First-principles data

[DFT (LDA)] GaBP2 (R3m): softest optical mode frequency at q = 0 (negative if unstable) = 127.3 cm^-1
[RPBE] B20 CoGe: softest optical mode frequency at q = 0 (negative if unstable) = 115.5 cm^-1
[DFT-PBEsol] rhombohedral Al2PAs (R3m), P = 1.5 GPa: softest optical mode frequency at q = 0 (negative if unstable) = 82.68 cm^-1
[Stillinger-Weber (force field)] trigonal Hg2SeTe (P3m1), +2% strain applied along the [11-20] axis: softest optical mode frequency at q = 0 (negative if unstable) = 40.85 cm^-1
[GFN1-xTB (tight binding)] trigonal SnSi2Ge3 (P3m1): softest optical mode frequency at q = 0 (negative if unstable) = 39.45 cm^-1
[PBE+D3(BJ)] trigonal AlGaNP (P3m1): softest optical mode frequency at q = 0 (negative if unstable) = 73.71 cm^-1
[DFT-PBEsol] BaPbTi2O6 (P4mm): softest optical mode frequency at q = 0 (negative if unstable) = -91.80 cm^-1, average high-frequency dielectric constant = 7.009, n∞ (orientational average) = 2.647, birefringence (ne − no) = -0.139
[PET-MAD-S 1.6 (machine-learned potential)] orthorhombic Si5C3Ge2 (Imm2): softest optical mode frequency at q = 0 (negative if unstable) = 115.9 cm^-1
[DFT-PBE] hexagonal WC, under biaxial strain of -3% in the (0001) plane: softest optical mode frequency at q = 0 (negative if unstable) = 604.9 cm^-1
[GFN1-xTB (tight binding)] tetragonal GeSi5 (I-4m2), (110) biaxial strain, ε∥ = -1.5%, ε⊥ = 0: softest optical mode frequency at q = 0 (negative if unstable) = 90.50 cm^-1
[MACE-MPA-0 (machine-learned potential)] orthorhombic GeSiO4 (Cmmm), -1.2% strain applied along the [001] axis: softest optical mode frequency at q = 0 (negative if unstable) = 190.0 cm^-1
[DFT-PBEsol] rock-salt NbC (Fm-3m), +0.8% biaxial strain in the (001) plane: softest optical mode frequency at q = 0 (negative if unstable) = 516.2 cm^-1
[r²SCAN+D3(BJ)-ATM] Al4B4N4As3P (P-6m2), +1.5% biaxial strain in the (0001) plane: softest optical mode frequency at q = 0 (negative if unstable) = 53.76 cm^-1
[PET-MAD-S 1.6 (machine-learned potential)] trigonal Ag2ClI (P3m1): softest optical mode frequency at q = 0 (negative if unstable) = 11.97 cm^-1
[DFT-PBEsol] orthorhombic Al2GaSb3 (Imm2), +2.25% strain along [010], no Poisson relaxation: softest optical mode frequency at q = 0 (negative if unstable) = 59.07 cm^-1
[SevenNet-0 (machine-learned potential)] hexagonal Li2SeO (P-6m2) (remark: doubtful: it relaxed to a cell whose proportions differ from the given one's by over 8%): softest optical mode frequency at q = 0 (negative if unstable) = 50.38 cm^-1
[DFT-PBE] tetragonal LiSbZr2O6 (P4/mmm): softest optical mode frequency at q = 0 (negative if unstable) = -246.1 cm^-1
[DFT-PBE] tetragonal TlCr2 (I4/mmm), +0.5% strain applied along the [001] axis: softest optical mode frequency at q = 0 (negative if unstable) = 111.8 cm^-1
[GFN1-xTB (tight binding)] trigonal GeSi2 (P3m1), under biaxial strain of -1.6% in the (11-20) plane: softest optical mode frequency at q = 0 (negative if unstable) = 60.17 cm^-1
[MACE-MPA-0 (machine-learned potential)] Ga2PAs (Pmn21), +1% biaxial strain in the (001) plane: softest optical mode frequency at q = 0 (negative if unstable) = 76.10 cm^-1
[DFT-PBEsol] paratellurite (TeO2), -3.6% strain applied along the [110] axis: softest optical mode frequency at q = 0 (negative if unstable) = 53.15 cm^-1, average high-frequency dielectric constant = 6.268, n∞ (orientational average) = 2.503 [expt.: unstrained TeO2 (P41212): refractive index 2.27 (at 633 nm); unstrained TeO2 (alpha, tetragonal paratellurite, P41212): electronic permittivity 5.38 (single crystal, along c, 300 K, FT-IR reflectance)]
[DFT-PBEsol] orthorhombic SiO2 (Ama2), (100) biaxial strain, ε∥ = +2%, ε⊥ = 0: softest optical mode frequency at q = 0 (negative if unstable) = 36.74 cm^-1, average high-frequency dielectric constant = 2.162, n∞ (orientational average) = 1.470 [expt.: unstrained SiO2 (phase not stated): electronic permittivity 2.3 (square of refractive index); unstrained SiO2 (quartz): refractive index 1.544 (at 589 nm, single tabulated index)]
[PBE+D3(BJ)] trigonal MgBrI (P3m1), -0.8% strain applied along the [11-20] axis: softest optical mode frequency at q = 0 (negative if unstable) = 78.20 cm^-1
[DFT (LDA)] trigonal Sb3Al3PAs5 (P3m1): softest optical mode frequency at q = 0 (negative if unstable) = -32.28 cm^-1